{"compound": "Sc2ZnSnO6", "space_group": "P-6m2", "method": "MACE-MPA-0+D3(BJ) (machine-learned potential)", "bulk modulus [GPa]": 152}
{"compound": "Au₃Li", "space_group": "Pm3̄m", "system": "fixed NiAu₃ cell", "method": "DFT-PBEsol", "shear modulus (Hill average) [GPa]": 41.71, "Young's modulus (Hill average) [GPa]": 114.6, "elastic constant C11 [GPa]": 187.0, "elastic constant C12 [GPa]": 133.2, "elastic constant C44 [GPa]": 55.97, "Poisson's ratio (Hill average)": 0.374}
{"compound": "Lu₂MgS₄ thiospinel", "system": "initial structure: Fd-3m", "method": "PW91", "energy relative to the I41/amd structure [meV/atom]": 0.000}
{"compound": "InBSb₂", "space_group": "P4̄m2", "method": "DFT (LDA)", "elastic Debye temperature [K]": 259.1}
{"compound": "Fe₃Y", "space_group": "R3̄m", "system": "+2% equibiaxial strain in (0001)", "method": "DFT (r2SCAN)", "density of states within about 0.4 eV of the Fermi level [states/eV per atom]": 0.680, "spin polarisation near the Fermi level [%]": -51.57, "largest spin moment on one atom [μB]": 2.601, "expt.": "unstrained Fe3Y (R-3m): ordered moment = 1.77 μB (polycrystal, for Fe, 2 K, mean over Fe sites)"}
{"compound": "In8Te3Se3S2", "space_group": "P3m1", "method": "PET-MAD-S 1.6+D3(BJ) (machine-learned potential)", "volume [Å³/atom]": 31}
{"compound": "HfZr2TiO8", "space_group": "I-4", "system": "+3% biaxial strain in the (001) plane", "method": "MACE-MPA-0+D3(BJ) (machine-learned potential)", "energy relative to the unstrained cell [meV/atom]": 29.91, "mean in-plane stress, positive in tension [GPa]": 13.81}
{"compound": "PbSiI6", "space_group": "C2", "method": "PBE+D3(BJ)", "energy of formation [eV/atom]": -0.6}
{"compound": "gallium nitride (GaN)", "system": "-1.2% equibiaxial strain in (112̄0)", "method": "PBE0@PBE", "calculated band gap [eV]": 3.7, "expt.": "unstrained GaN (wurtzite, P63mc): band gap = 3.4 eV (at Γ)"}
{"compound": "CeMg", "space_group": "Pm-3m", "system": "+2.4% uniaxial strain along [001], other dimensions held", "method": "DFT-PBEsol", "remark": "without LO-TO splitting", "top optical phonon [cm-1]": 220}
{"compound": "ZnHg₂Te₃", "space_group": "Imm2", "method": "CHGNet 0.3.0 (machine-learned potential)", "volume [Å³/atom]": 34}
{"compound": "Ni₇Pr₄Si₆", "space_group": "Im3̄m", "method": "DFT-PBE", "energy of formation [eV/atom]": -0.6}
{"compound": "3C-SiC", "space_group": "F-43m", "system": "+2% biaxial strain in the (111) plane", "method": "EDIP (force field)", "volume [Å³/atom]": 11, "expt.": "unstrained SiC (F-43m): volume = 10.35 Å³/atom (diffraction)"}
{"compound": "trigonal selenium", "space_group": "P3₂21", "system": "under an applied pressure of 1 GPa", "method": "PBE+D3(BJ)", "calculated smallest direct gap [eV]": 0.369, "expt.": "Se (P3221) at ambient pressure: smallest direct gap = 1.95 eV (at an unstated temperature)"}
{"compound": "Co₄Ir₂NbW", "space_group": "Amm2", "method": "PET-OMat-S (machine-learned potential)", "remark": "without LO-TO splitting", "top optical phonon [cm-1]": 264}
{"compound": "MoHfN₂", "space_group": "P6̄m2", "method": "DFT (r2SCAN)", "energy of formation [eV/atom]": -0.9}
{"compound": "NiPt₂CoSi₂", "space_group": "R3m", "system": "under an applied pressure of 5 GPa", "method": "DFT (r2SCAN)", "volume [Å³/atom]": 13}
{"compound": "double perovskite Pb₂ScSbO₆", "method": "SevenNet-l3i5 (machine-learned potential)", "lowest optical phonon at the zone centre (negative if imaginary) [cm⁻¹]": -124.6}
{"compound": "VZrHf₂Te₈", "space_group": "P3̄m1", "method": "PBE+D3(BJ)", "density of states within about 0.4 eV of the Fermi level [states/eV per atom]": 0.454, "spin polarisation near the Fermi level [%]": 34.87, "largest spin moment on one atom [μB]": 1.422}
{"compound": "ScGaTe2H2", "space_group": "Pmm2", "method": "PET-MAD-S 1.6 (machine-learned potential)", "lowest optical phonon at the zone centre (negative if imaginary) [cm⁻¹]": -68.55}
{"compound": "lanthanum ferrite (LaFeO₃)", "space_group": "Pm3̄m", "method": "DFT-PBEsol", "energy of formation [eV/atom]": -2.4, "expt.": "LaFeO3 (Pnma): formation enthalpy = -1374 kJ/mol (298 K)"}
{"compound": "Cu₆Au", "space_group": "R3̄m", "system": "under uniaxial strain of -1% in the [0001] direction", "method": "DFT (LDA)", "calculated band gap [eV]": 0.0}
{"compound": "GaCu₂Ag₃Ni₂", "space_group": "Pmmm", "method": "DFT-PBE", "density of states at the Fermi level [states/eV per atom]": 0.309}
{"compound": "AlLuGa₂O₆", "space_group": "R3", "system": "uniaxial [0001] strain of +2%, laterally clamped", "method": "DFT (r2SCAN)", "mean electron mass [m_e]": 0.32}
{"compound": "cupric oxide (CuO)", "system": "2D slab", "method": "DFT-PBE", "remark": "doubtful: a missing or small moment may come from starting with too little spin, or none", "density of states within about 0.2 eV of the Fermi level [states/eV per atom]": 0.450}
{"compound": "CoRhFe₂", "space_group": "Cmcm", "system": "-1.5% equibiaxial strain in (001)", "method": "DFT-PBE", "calculated band gap [eV]": 0.0}
{"compound": "A15 PbV₃", "system": "under uniaxial strain of +0.8% in the [111] direction", "method": "SCAN", "density of states within about 0.2 eV of the Fermi level [states/eV per atom]": 1.136}
{"compound": "Ga₂InAs₃", "space_group": "I4̄m2", "system": "under biaxial strain of +1.6% in the (001) plane, other dimensions fixed", "method": "GFN1-xTB (tight binding)", "energy relative to the unstrained cell [meV/atom]": 4.956, "mean in-plane stress, positive in tension [GPa]": 1.945}
{"compound": "HfGe₃Si₂N₈", "space_group": "C2", "method": "PET-MAD-S 1.6 (machine-learned potential)", "energy of formation [eV/atom]": -0.7}
{"compound": "Ga₂NbTi", "space_group": "Pmmm", "system": "-2.25% equibiaxial strain in (001)", "method": "DFT (LDA)", "lowest optical phonon at the zone centre (negative if imaginary) [cm⁻¹]": 108.5}
{"compound": "Ga₄Li₁₂SO₁₁", "space_group": "Amm2", "method": "PBE+U", "mean electron mass [m_e]": 0.51}
{"compound": "SnZrPb₂O₆", "space_group": "Pmm2", "method": "DFT (r2SCAN)", "mean electron mass [m_e]": 0.35}